{"formula": "GeO2", "sg": "C2/m", "xc": "r2SCAN shifted to the HSE06 gap", "refractive index n (λ → ∞)": 1.89, "clamped-ion dielectric permittivity ε(∞)": 3.56, "optical constant n at 589 nm": 1.91, "optical birefringence (λ → ∞)": 0.095, "birefringence at 589 nm": 0.095, "νd": 54, "experimental value": "GeO2 (P42/mnm): electronic permittivity 4.4 (along c); GeO2 (hexagonal, P3121): size of the birefringence 0.04; GeO2 (quartz, P3121): refractive index 1.735"}
{"formula": "NdMnGe (neodymium manganese germanide)", "sg": "No. 129", "xc": "r²SCAN", "number of 5d electrons per neodymium atom in filled states": 2.3, "EF-referenced center of mass of the occupied Nd 5d partial DOS [eV]": -1.92, "number of 3d electrons per manganese atom in filled states": 5.5, "EF-referenced center of mass of the occupied Mn 3d partial DOS [eV]": -3.43, "number of 4s electrons per germanium atom in filled states": 1.4, "EF-referenced center of mass of the occupied Ge 4s partial DOS [eV]": -8.82}
{"formula": "Eu3WO6(BO3)", "sg": "No. 173", "case": "151Eu Mössbauer spectrum", "xc": "r²SCAN", "Eu Mössbauer isomer shift with respect to EuF3 [mm/s]": 0.9}
{"formula": "Nb-V-Cr-Fe compound NbVCrFe", "sg": "No. 216", "xc": "r²SCAN", "number of 4d electrons per niobium atom in filled states": 4.4, "EF-referenced center of mass of the occupied Nb 4d partial DOS [eV]": -2.49, "number of 3d electrons per vanadium atom in filled states": 3.8, "EF-referenced center of mass of the occupied V 3d partial DOS [eV]": -1.90, "number of 3d electrons per chromium atom in filled states": 5.2, "EF-referenced center of mass of the occupied Cr 3d partial DOS [eV]": -1.81}
{"formula": "AgAuBr2", "sg": "C2/m", "xc": "r2SCAN+rVV10", "energy above the convex hull [meV/atom]": 60, "crystal binding energy relative to isolated atoms [eV atom⁻¹]": 2.72, "ρ_calc [g/cm^3]": 7.14, "formation enthalpy with spin-orbit coupling [eV atom⁻¹]": -0.217}
{"formula": "V-W-Pt compound VWPt4", "sg": "No. 123", "xc": "r²SCAN", "calculated band-gap energy [eV]": 0.00}
{"formula": "Ba6Sc2Al4O15", "sg": "P2/c", "xc": "r²SCAN", "elastic modulus c46 [GPa]": 5.3}
{"formula": "TlAgBiBr6 (thallium silver bismuth bromide)", "sg": "No. 163", "xc": "r2SCAN+rVV10", "visible light transmittance of a 10 nm film [%]": 83, "width of the hyperbolic region [eV]": 0.00, "average imaginary part of the interband relative permittivity (800–2500 nm)": 4.0}
{"formula": "CaAg4F7 (calcium silver fluoride)", "sg": "No. 2", "xc": "HSE06", "size of the largest magnetic moment inside any silver atomic sphere [μB]": 0.31, "size of the largest magnetic moment inside any fluorine atomic sphere [μB]": 0.11}
{"formula": "La6PdCu", "sg": "I4/mmm", "xc": "r²SCAN", "elastic modulus c11 [GPa]": 57.3, "elastic modulus c12 [GPa]": 31.2, "elastic modulus c13 [GPa]": 27.3, "elastic modulus c33 [GPa]": 51.6, "elastic modulus c44 [GPa]": 18.9, "elastic modulus c66 [GPa]": 24.2}
{"formula": "LiAgRuCl6 (lithium silver ruthenium chloride)", "sg": "No. 163", "xc": "r²SCAN", "formation enthalpy [eV atom⁻¹]": -1.02}
{"formula": "PdSe", "sg": "R3m", "xc": "r²SCAN", "reflectance (λ = 450 nm) [%]": 56, "reflectance (λ = 550 nm) [%]": 56, "reflectance (λ = 633 nm) [%]": 60, "reflectance (λ = 650 nm) [%]": 61}
{"formula": "SrCo2Si (strontium cobalt silicide)", "sg": "No. 194", "xc": "r²SCAN", "Co quadrupolar coupling magnitude [MHz]": 43.7, "highest ν_NQR(Co) [MHz]": 9.36, "EFG tensor eigenvalue Vzz for Si [×10²¹ V/m²]": 5.14, "EFG asymmetry (Si)": 0.00}
{"formula": "Sc4MnGa3", "sg": "R-3m", "xc": "r²SCAN", "DOS at the Fermi level [per eV per atom]": 0.70}
{"formula": "Ba-Rh-Ir compound Ba2RhIr", "sg": "No. 160", "xc": "r2SCAN+rVV10", "d ln μ/d ln V of the magnetic moment μ": -0.41, "modulus of hydrostatic compression [GPa]": 17.4}
{"formula": "LuBiO3", "sg": "R3c", "xc": "r²SCAN", "number of 5d electrons per lutetium atom in filled states": 1.2, "mean energy of the filled lutetium 5d states measured from the valence band edge [eV]": -2.89, "number of 4f electrons per lutetium atom in filled states": 14, "mean energy of the filled lutetium 4f states measured from the valence band edge [eV]": -1.77, "number of 6s electrons per bismuth atom in filled states": 1.7, "mean energy of the filled bismuth 6s states measured from the valence band edge [eV]": -8.03}
{"formula": "C3H6N6O5", "sg": "No. 14", "xc": "r2SCAN+rVV10", "volume per atom [Å³ per atom]": 9.3, "experimental value": "volume 9.64 Å³/atom (173 K, diffraction)"}
{"formula": "BaLa2Ti3O10 (barium lanthanum titanium oxide)", "sg": "No. 63", "xc": "r²SCAN", "EFG tensor eigenvalue Vzz for Ba [×10²¹ V/m²]": -17.9, "EFG asymmetry (Ba)": 0.42, "Ba quadrupolar coupling magnitude [MHz]": 102, "highest ν_NQR(Ba) [MHz]": 52.5}
{"formula": "manganese diselenide", "sg": "No. 166", "xc": "r2SCAN+rVV10", "DOS at the Fermi level [per eV per atom]": 0.25}
{"formula": "Ba2PdZn3", "sg": "Fmmm", "xc": "r²SCAN", "interband ε2 at 3 eV": 5.2, "interband ε2 at 5 eV": 2.9}
{"formula": "Cs2Sr(CO3)2", "sg": "No. 166", "xc": "r²SCAN", "ΔE(VB1–VB2) [eV]": 0.10}
{"formula": "Sc-Zr-Cu compound ScZr2Cu", "sg": "No. 71", "xc": "r²SCAN", "NN Zr–Cu separation [angstrom]": 2.75, "NN Sc–Cu separation [angstrom]": 2.91}
{"formula": "Y-Cu-Au compound Y3CuAu3", "sg": "No. 44", "xc": "r²SCAN", "unscreened plasma energy of the conduction electrons [eV]": 3.77, "smallest principal Drude plasma energy ħω_p [eV]": 3.30, "lowest-energy plasmon [eV]": 12.42, "LSPR quality factor −ε′/ε″ (λ = 633 nm)": 0.77, "solar absorptance of an opaque sample [%]": 35, "visible light transmittance of a 10 nm film [%]": 38}
{"formula": "Y2Mo3Si4", "sg": "P21/c", "xc": "r²SCAN", "G [GPa]": 105, "Young's modulus [GPa]": 260, "lateral contraction ratio ν": 0.24, "ρ_calc [g/cm^3]": 6.36, "modulus of hydrostatic compression [GPa]": 164, "universal anisotropy": 0.08}
{"formula": "Ti2VB6", "sg": "P6/mmm", "xc": "r²SCAN", "smallest boron–boron separation d_min [angstrom]": 1.73, "NN V–B separation [angstrom]": 2.34, "NN Ti–B separation [angstrom]": 2.35}
{"formula": "Sc-Fe-Ru compound Sc6FeRu5", "sg": "No. 71", "xc": "r²SCAN", "average Bader volume of Sc [Å^3]": 10.2, "average Bader volume of Fe [Å^3]": 19.0, "average Bader volume of Ru [Å^3]": 23.4}
{"formula": "Tl3Br2Cl", "sg": "No. 71", "xc": "r2SCAN+rVV10", "EFG tensor eigenvalue Vzz for Br [×10²¹ V/m²]": 0.46, "EFG asymmetry (Br)": 0.37, "Br quadrupolar coupling magnitude [MHz]": 3.46, "highest ν_NQR(Br) [MHz]": 1.77, "EFG tensor eigenvalue Vzz for Cl [×10²¹ V/m²]": -0.43, "EFG asymmetry (Cl)": 0.50}
{"formula": "Cu2CoFe3(PO4)6", "sg": "No. 146", "xc": "r2SCAN+U", "magnetic moment [μB per atom]": 0.03}
{"formula": "RbBaCuCl4 (rubidium barium copper chloride)", "sg": "No. 11", "xc": "r2SCAN+rVV10", "EFG tensor eigenvalue Vzz for Rb [×10²¹ V/m²]": -1.23, "EFG asymmetry (Rb)": 0.86, "Rb quadrupolar coupling magnitude [MHz]": 3.98, "highest ν_NQR(Rb) [MHz]": 2.23, "EFG tensor eigenvalue Vzz for Ba [×10²¹ V/m²]": -6.94, "EFG asymmetry (Ba)": 0.99}
{"formula": "Na3Tl3HgBr8 (sodium thallium mercury bromide)", "sg": "No. 166", "xc": "r2SCAN+rVV10", "in-plane (ab) hole effective mass [mₑ]": 2.3, "hole effective mass along c [mₑ]": 0.40}
{"formula": "CaMgGe (calcium magnesium germanide)", "sg": "No. 129", "xc": "r²SCAN", "electron eff. mass (ab plane) [mₑ]": 0.42, "electron effective mass along [001] [mₑ]": 0.67}
{"formula": "RuIrGaSi", "sg": "F-43m", "xc": "r²SCAN", "interband ε2 at 0.5 eV": 44, "interband ε2 at 0.75 eV": 24, "interband ε2 at 1 eV": 23, "interband ε2 at 1.25 eV": 21, "interband ε2 at 1.5 eV": 18, "interband ε2 at 2 eV": 14}